DFT results

Calculations on the (110) surface of YMn4Si2 (space group Cmmm) (14.7 Å film) with GGA-PBEsol yield a γ_surf of 2.73 J/m^2.

Calculations on the (001) surface of Hf2CoAu (space group P2_1/m) (12.2 Å film) with DFT-LDA yield a density of electronic states g(E) within roughly 0.2 eV on either side of the Fermi level of 0.606 states/eV per atom.

Calculations on a film, in (100) orientation, of MgMnGe (about 8 Å thick, with Zn for the outermost Mg) with DFT-LDA yield a theoretical bandgap of 0.00 eV.

Calculations on PdSnS4 (space group C2/m) with r2SCAN+D3(BJ) yield a lattice parameter a of 11.25 angstrom, a length of lattice vector b of 3.603 angstrom and a lattice parameter c of 6.184 angstrom.

Calculations on HgPb3Te4 (space group Pm-3m) with GGA-PBEsol yield a volume per atom of 31.9 A^3/atom.

With HSE06 hybrid DFT, we obtain for Ba2NH (space group P-3m1) a volume per atom of 23.0 A^3/atom. When Ba2NH (R-3m) is measured, the volume is 23.97 Å³/atom (293 K, diffraction).

Calculations on the (11-20) surface of Hg2ZnSe3 (space group P3m1) (6.3 Å film) with r2SCAN meta-GGA yield an E_vac − E_CBM of 4.39 eV.

With vdW-DF3-opt1, we obtain for Hf substituting for Y in YNi5B2 (space group Immm) (1 in 4) a substitution energy E_sub of -0.03 eV.

Calculations on the (100) surface of ScBiS3 (space group P21/m) (6.1 Å film) with HISS+SOC yield a theoretical direct gap Eg,dir of 2.014 eV.

With r2SCAN meta-GGA, we obtain for the (100) surface of TiPtNiZn (space group I-4m2) (3.8 Å film) (remark: doubtful) a density of electronic states g(E) within roughly 0.2 eV on either side of the Fermi level of 0.414 states/eV per atom.

With HSE06 hybrid DFT, we obtain for GaAl3As2Sb2 (space group P3m1) a lattice parameter a of 4.180 angstrom, a lattice parameter c of 13.78 angstrom, a ρ_calc of 4.332 g/cm³, an average nearest-neighbor distance ⟨dNN⟩ of 2.522 angstrom and a shortest interatomic distance of 2.474 angstrom.

Calculations on GdTl9Te6 (space group I4/m) with r2SCAN meta-GGA yield a largest local magnetic moment (spin contribution) of 6.782 Bohr magnetons.

Calculations on ilmenite CdTiO3 (space group R-3) with HSE06 hybrid DFT (remark: doubtful: two programs disagree under PBEsol) yield an E_f of -2.43 eV/atom. Experimentally, it has a formation enthalpy of -1231 kJ/mol (298 K, Barin's thermochemical tables).

Calculations on the point defect Hf_Ti in Ag2Cu2TiS4 (space group I-42m) (1 in 4) with r2SCAN meta-GGA yield a substitution energy E_sub of 0.07 eV.

Calculations on a neutral Sc-on-Al antisite in Sc2Pt3Al (space group R-3m) (24-atom cell, from the pure elements) with MS0 (remark: doubtful: it includes the strain energy of another functional's geometry) yield an E_form of 0.98 eV.

Calculations on the (10-10) surface of Ti5Ru (space group P6_3/mmc) (4.7 Å film) with GGA-PBEsol yield a γ_surf of 1.77 J/m^2.

Calculations on the (110) surface of Ag4Cu (space group P4/nmm) (8.1 Å film) with GGA-PBEsol yield a γ_surf of 1.17 J/m^2.

Calculations on CoNi5Ga2 (space group I4/mmm) with SCAN (remark: doubtful: it includes the strain energy of another functional's geometry) yield a formation energy referenced to the Pm-3m phases of Co3Ga and Ni3Ga of 11.26 meV per atom.

With PBEsol+SOC, we obtain for the point defect Zr_Hf in ScHfCoZn (space group P4mm) (25% Zr) (remark: doubtful) a total spin magnetic moment of the cell of 1.111 Bohr magnetons and a largest local magnetic moment (spin contribution) of 0.350 Bohr magnetons.

With r2SCAN+D3(BJ), we obtain for Au2AlGaGe2Se8 (space group C2) (remark: doubtful: it includes the strain energy of another functional's geometry) a formation energy referenced to the I-4 phases of AuGaGeSe4 and AuAlGeSe4 of 0.173 meV per atom.

Calculations on BaLaPd2Sb2 (space group P-3m1) with GGA-PBEsol (remark: doubtful) yield a density of electronic states g(E) within roughly 0.4 eV on either side of the Fermi level of 0.494 states/eV per atom.

Calculations on a neutral Sc-on-Zn antisite in Sc4PdZnAl2 (space group R-3m) (32-atom cell) with r2SCAN+D3(BJ)-ATM yield a density of electronic states g(E) within roughly 0.4 eV on either side of the Fermi level of 0.742 states/eV per atom.

Calculations on the (10-11) surface of CaMg3 (space group P63/mmc) (11.8 Å film) with r2SCAN meta-GGA yield a density of electronic states g(E) within roughly 0.2 eV on either side of the Fermi level of 0.618 states/eV per atom.

Calculations on the neutral point defect C_i in BaLaPt8B2 (space group P6/mmm) (36-atom cell) with GGA-PBEsol yield a density of electronic states g(E) within roughly 0.4 eV on either side of the Fermi level of 0.390 states/eV per atom.

With HSE06+D3(BJ), we obtain for a free-standing 2D crystal of BiSb2Te4 (space group R-3m) (2 layers) a density of electronic states g(E) within roughly 0.2 eV on either side of the Fermi level of 0.378 states/eV per atom.

With HISS, we obtain for the (110) surface of CaPtP (space group Pmc2_1) (11.5 Å film) an E_vac − E_CBM of 3.45 eV.

Calculations on a film, in (100) orientation, of HgZnS2 (about 10 Å thick (on the ordered crystal's own axes), with Te for the outermost S) with HISS+SOC yield an ionization potential (IP) of 6.19 eV.

With HSE06 hybrid DFT, we obtain for the (010) surface of KNaPdS2 (space group Cmc2_1) (11.0 Å film) an average nearest-neighbor distance ⟨dNN⟩ of 2.564 angstrom, a slab thickness between the outermost nuclei of 9.985 angstrom and a shortest interatomic distance of 2.349 angstrom.

With PET-OMat-S (machine-learned potential), we obtain for the neutral point defect V_Rb in RbAlSbH (space group R3m) (32-atom cell, from the pure elements) an E_form of 1.69 eV.

Calculations on the (10-11) surface of Fe2Co3 (space group R-3m) (6.4 Å film) with DFT-LDA (remark: not the ground state) yield a workfunction of 4.51 eV.

With SOGGA11, we obtain for the neutral point defect V_W (site 5 of 5) in W5CrN6 (space group P3m1) (48-atom cell) (remark: doubtful) a total spin magnetic moment of the cell of 5.919 Bohr magnetons.

Calculations on a neutral Sn-on-Zr antisite in Zr6AuSn (space group Pm-3) (32-atom cell, from the pure elements) with r2SCAN meta-GGA yield an E_form of 0.38 eV.